Simulation summary

According to optB86b-vdW, HfZrNbN3 (space group P-3m1) (P-3m1 order with 33% unlike pairs) (remark: doubtful: it includes the strain energy of another functional's geometry) has a configurational energy (P3m1 ordering taken as zero) of -5.332 meV/atom.

According to r²SCAN, HfZr2MoO8 (space group P-4m2) (remark: doubtful: it includes the strain energy of another functional's geometry) has a heat of formation of -3.33 eV/atom.

According to AM05+U, SnZnO2 (space group P3m1) (at 12 GPa) has a density of electronic states g(E) within roughly 0.2 eV on either side of the Fermi level of 0.174 states/eV per atom and an average Fermi velocity of 4.461 10⁵ m/s.

According to RPBE, trigonal Ge3Si (space group P-3m1, no. 164) (-0.8% uniaxial strain along [0001]) has a lowest ω_opt(Γ) (< 0 if imaginary) of 53.95 cm⁻¹.

According to PBE, L12 Ni3Fe (space group Pm-3m, no. 221) has a heat of formation of -0.09 eV/atom.

At the PBE level, VTaSe4 (space group Cmmm) (-0.75% uniaxial strain along [001]) shows an average volume per atom of 22.8 Å³/atom.

According to PBE, monoclinic CoIr2GeSi4 (space group Pm, no. 6) (at 12 GPa) has a theoretical E_g of 0.00 eV.

At the PBEsol level, orthorhombic HfTi3Si4 (space group Pmmm, no. 47) (+1% biaxial strain in the (010) plane, other dimensions held) shows a mean nearest-neighbour (NN) spacing of 2.647 angstrom, a shortest Hf–neighbor distance in the first coordination shell of 2.715 angstrom and a longest Hf bond length in the first coordination shell of 2.900 angstrom.

At the rev-vdW-DF2 level, tetragonal CdSn3O4 (space group P4mm, no. 99) (on the lattice of MgSn3O4) shows a theoretical E_g of 0.24 eV.

According to RPBE, orthorhombic gallium (space group Cmce, no. 64) (-3.6% biaxial strain in the (001) plane) has a density of electronic states g(E) within roughly 0.2 eV on either side of the Fermi level of 0.248 states/eV per atom, a strain energy of 15.10 meV/atom and an average in-plane stress (tensile positive) of -3.339 GPa.

At the MACE-MPA-0 (machine-learned potential) level, rhombohedral MoSiC2 (space group R3m, no. 160) shows a C44 of 66.89 GPa, a ν_H of 0.283, a polycrystalline longitudinal elastic wave velocity v_l of 7.239 km/s, a polycrystalline transverse sound velocity of 3.981 km/s and a θ_D from the mean sound velocity of 582.3 K.

According to PBEsol, tetragonal BaFe2HfO6 (space group P4/mmm, no. 123) (on the lattice of BaAl2HfO6) has a theoretical E_g of 0.00 eV.

According to HSE06@PBE, α-germanium(IV) nitride has a theoretical E_g of 3.71 eV.

At the PBE level, L10 NiFe (space group P4/mmm) shows a net magnetization of 1.68 Bohr magnetons per atom. Measurements on Fe0.5Ni0.5 (alloy, Fm-3m) find a saturation moment per atom of 1.65 μB (magnetisation).

At the rev-vdW-DF2 level, monoclinic Sn2Ge2SeTe3 (space group Pm, no. 6) (-1.5% uniaxial strain along [100]) shows a longest Se bond length in the first coordination shell of 2.842 angstrom and an average transverse strain of 0.482 %.

At the MS2 level, cubic boron nitride (space group F-43m, no. 216) (at 6 GPa) shows a hole effective mass (harmonic mean over directions) of 0.521 m_0.

According to PET-MAD-S 1.6 (machine-learned potential), rhombohedral In6GaTe6Se (space group R3m, no. 160) (remark: without LO-TO splitting) has a maximum zone-center phonon frequency (no LO-TO splitting) of 128 cm⁻¹.

According to MACE-MPA-0 (machine-learned potential), CuPt-ordered In2PAs (space group R3m) (remark: without LO-TO splitting) has a maximum zone-center phonon frequency (no LO-TO splitting) of 290 cm⁻¹.

At the PBE level, rhombohedral HfSi6C4Ge3 (space group R3m, no. 160) shows a heat of formation of 0.09 eV/atom.

According to PET-OMat-S+D3(BJ) (machine-learned potential), trigonal selenium (space group P3221, no. 154) has an average volume per atom of 25.3 Å³/atom. When Se (P3221) is measured, the volume is 27.26 Å³/atom (diffraction).

At the LDA level, orthorhombic Sn2SbTaO6 (space group Pmm2, no. 25) (remark: doubtful: it includes the strain energy of another functional's geometry) shows a heat of formation of -1.89 eV/atom.

At the PET-OMAD-S+D3(BJ) (machine-learned potential) level, zinc-blende CdS (space group F-43m) shows a bulk elastic modulus of 65 GPa. In the lab, CdS (wurtzite, P63mc) shows a bulk modulus of 62.6 GPa.

At the MS2 level, CO2 (space group P6222) shows a theoretical smallest valence-to-conduction band gap at the same k-point of 6.947 eV.

According to GFN1-xTB (tight binding), 4H-silicon carbide (space group P63mc, no. 186) (started as P63mc) has a G_Hill of 135.0 GPa, a polycrystalline Young's modulus (Hill) of 331.8 GPa and a structural energy difference relative to the Imm2 form of -290.4 meV/atom. Experiment gives it a Young's modulus of 480 GPa (4H, single crystal, 298 K, p-type layer, doubly-clamped beams, resonant beam frequency). Experiment gives SiC (phase not stated) a shear modulus of 179 GPa (298 K).